With WC, we obtain for ordered SrNi2Ge0.5Si0.5 (10-10) (P-3m1, trigonal) (3.5-Å-thick slab) (remark: doubtful) a density of states within about 0.2 eV of the Fermi energy of 1.103 states/eV per atom.

Calculations on ordered ZrSe0.5S0.5 (Imma, orthorhombic) with r2SCAN yield a density of states within about 0.4 eV of the Fermi energy of 0.586 states/eV per atom.

With TPSS, we obtain for a free-standing 2D crystal of Ta2WMoO11 (R3m, rhombohedral) (1 ML) (remark: doubtful) a hole effective mass (harmonic mean over directions) of 1.627 mₑ.

Calculations on Zr2Zn3 (001) (Cmcm, orthorhombic) (4.2-Å-thick slab) with PBEsol yield a surface energy per unit area of 1.6 J/m2.

Calculations on a Ta dopant on a Zr site (next to 6 Te) in Zr3Se2Te4 (P-3m1, trigonal) (1 of 12 replaced) with HSE06+D3(BJ) yield an energy of substitution of 2.0 eV.

Calculations on a neutral vacancy on the C sublattice (next to 3 Nb and 3 Ta) in TiTa2NbC3 (R3m, rhombohedral) (simulation box of 28 atoms) with mBEEF yield a density of states within about 0.4 eV of the Fermi energy of 0.520 states/eV per atom.

With optPBE-vdW, we obtain for a Rb dopant on a Ba site in BaAg3In4 (P4/mmm, tetragonal) (1 of 4 replaced) an energy of substitution of 1.3 eV.

Calculations on an Au dopant on a vanadium site in MAX-phase V2GaC (1 of 16 replaced) with r²SCAN+rVV10 yield a density of states within about 0.4 eV of the Fermi energy of 0.584 states/eV per atom.

With MACE-MPA-0 (machine-learned potential), we obtain for nickel pyrovanadate (C2/c, monoclinic) (remark: not the ground state) a G_H of 25.50 GPa, an isotropic Young's modulus in the Voigt–Reuss–Hill (VRH) scheme of 64.40 GPa, a largest normal-mode wavenumber at the simulation cell's Brillouin-zone center of 942.7 cm⁻¹, a polycrystalline Poisson's ratio ν (Hill average) of 0.263, a longitudinal wave speed c_L in a polycrystal of 4.645 km s⁻¹ and a transverse sound velocity v_t of the polycrystalline aggregate of 2.635 km s⁻¹.

Calculations on a neutral Ti vacancy in LaTi2Ir2 (I4/mmm) (25-atom cell) with r2SCAN yield a mean outward relaxation of the nearest neighbours around the defect of 0.151 angstrom and a largest displacement of a host atom of 0.153 angstrom.

In the lab, Li3TaO4 (alloy, Fm-3m) shows a band gap of 4.65 eV. Calculations on lithium orthotantalate (P2/c, monoclinic) with PBEsol+SOC yield a calculated largest eigenvalue gap in the neighborhood of the Fermi level of 4.377 eV and a calculated E_LUMO − E_HOMO of 4.377 eV.

With r2SCAN, we obtain for Pd4AgHg2 (Immm) a mean Hg–neighbor distance (12 nearest neighbors) of 2.875 angstrom.

With r2SCAN, we obtain for the (010) surface of AgBi2S3F (P21/m) (3.9 Å film) a calculated E_gap of 2.0 eV.

Calculations on a neutral vacancy on the Ga sublattice (site 1 of 4) in In3Ga4Sb7 (P1, triclinic) (28-atom cell, μ_i = μ_i(pure element)) with HSE06 (remark: doubtful: it includes the strain energy of another functional's geometry) yield a defect formation energy of 2.8 eV.

Calculations on ordered IrSbSe0.25S0.75 (R3, rhombohedral) with HSE06 yield a ΔH_mix relative to IrSbSe (P213) and IrSbS (P213) of 9.084 meV/atom.

When Mg0.25Zn0.75O (alloy, P63mc) is measured, the band gap is 3.83 eV (film, optical absorption). Calculations on ordered Mg0.25Zn0.75O (I4/mmm, tetragonal) with HSE06 yield a calculated E_gap of 3.1 eV.